PET-OMat-S (machine-learned potential) gives CuGe2 (C2/m) a volume of 17.0 Å³/atom.
DFT-PBEsol predicts that AlMg6Zn (Cmmm) (ordered P4/mmm structure) has a volume of 20.2 Å³/atom.
DFT-r2SCAN gives BaCuSb (P63/mmc) a volume of 29.3 Å³/atom.
r²SCAN+rVV10 predicts that AsSb2Te4 (R-3m) has a volume of 30.3 Å³/atom.
PET-OMAD-S (machine-learned potential) gives In3Sc4Te (Cmmm) a volume of 24.3 Å³/atom.
DFT-HSE06 gives AuIn4La12Pd (P-62m) a volume of 32.4 Å³/atom.
PET-OMat-S (machine-learned potential) gives AgMg3Y4 (P4/mmm) a volume of 26.5 Å³/atom.
rev-vdW-DF2 predicts that AuBrS2 (C222_1) has a volume of 26.2 Å³/atom.
PET-MAD-S 1.6 (machine-learned potential) predicts that Nb3Ni4Ru5 (Pmmm) (-2% isotropic strain within the (100) plane) has a volume of 13.2 Å³/atom.
BEEF-vdW gives Ga5LaSc4 (P4/mmm) a volume of 20.5 Å³/atom.
DFT (LDA) predicts that SnSrZn (P-6m2) has a volume of 26.5 Å³/atom.
DFT-PBEsol gives Cu4In2Ni5Sb (P3m1) a volume of 13.1 Å³/atom.
PET-OMat-S (machine-learned potential) gives Fe2Pt5Ni2Si (P4/mmm) a volume of 13.8 Å³/atom.
In the lab, Rh3Ta (Pm-3m) shows a volume of 14.38 Å³/atom (diffraction). DFT-HSE06 predicts that Rh3Ta (P6_3/mmc) has a volume of 14.2 Å³/atom.
DFT-PBEsol predicts that ordered Zr0.5Hf0.5S1.75Se0.25 (Cm) (under 4 GPa) has a volume of 21.1 Å³/atom.
PET-OMAD-S+D3(BJ) (machine-learned potential) gives As2In3P (Imm2) (-0.8% isotropic strain within the (001) plane) a volume of 26.3 Å³/atom.
DFT-PBEsol gives KTl3I4 (Cmmm) a volume of 41.4 Å³/atom.
As measured, unstrained CuZn (Pm-3m) has a volume of 12.77 Å³/atom (diffraction). DFT (LDA) gives beta-brass (CuZn) (+0.75% isotropic strain within the (111) plane) a volume of 11.8 Å³/atom.
MACE-MPA-0 (machine-learned potential) gives Fe8Mn4NiPt (C2) a volume of 11.7 Å³/atom.
MACE-MPA-0 (machine-learned potential) predicts that Co2V2Y (I4/mmm) (remark: doubtful: it relaxed to a cell whose proportions differ from the given one's by over 8%) has a volume of 15.7 Å³/atom.
DFT-PBEsol gives ordered PbMg0.5Zn0.5Se2 (Pm) a volume of 29.8 Å³/atom.
DFT-PBEsol gives BiCs2I6In (R3) a volume of 47.0 Å³/atom.
PET-MAD-S 1.6 (machine-learned potential) gives ordered Mg0.5Zn0.5S0.75Se0.25 (P3m1) a volume of 22.0 Å³/atom.
DFT-HSE06 gives ordered Ba0.5Sr0.5Se0.75Te0.25 (I4/mmm) (under 6 GPa) a volume of 31.6 Å³/atom.
DFT-r2SCAN gives CoFeNi5Pd4 (Cm) a volume of 12.4 Å³/atom.
r²SCAN+rVV10 gives Cs3HO4S (P-43m) (uniaxial strain ∥ [111]: +2%) a volume of 23.2 Å³/atom.
DFT-r2SCAN gives LaHgGa2Al4 (P4/mmm) a volume of 20.6 Å³/atom.
DFT-HSE06 gives ZnAlSbSe (R3m) a volume of 26.4 Å³/atom.
DFT-HSE06 gives LaO3Y (R-3) (R-3-ordered, unlike-pair fraction 50%) a volume of 16.0 Å³/atom.
PET-OMat-S (machine-learned potential) predicts that Au8Zn3 (C2/m) has a volume of 17.1 Å³/atom.
r²SCAN+D3(BJ) gives Cs2O7U2 (C2/m) (+2.25% isotropic strain within the (001) plane) a volume of 20.0 Å³/atom.
DFT-PBEsol gives Fe4MgTi (F-43m) (uniaxial strain ∥ [111]: +0.5%) (remark: doubtful) a volume of 12.4 Å³/atom.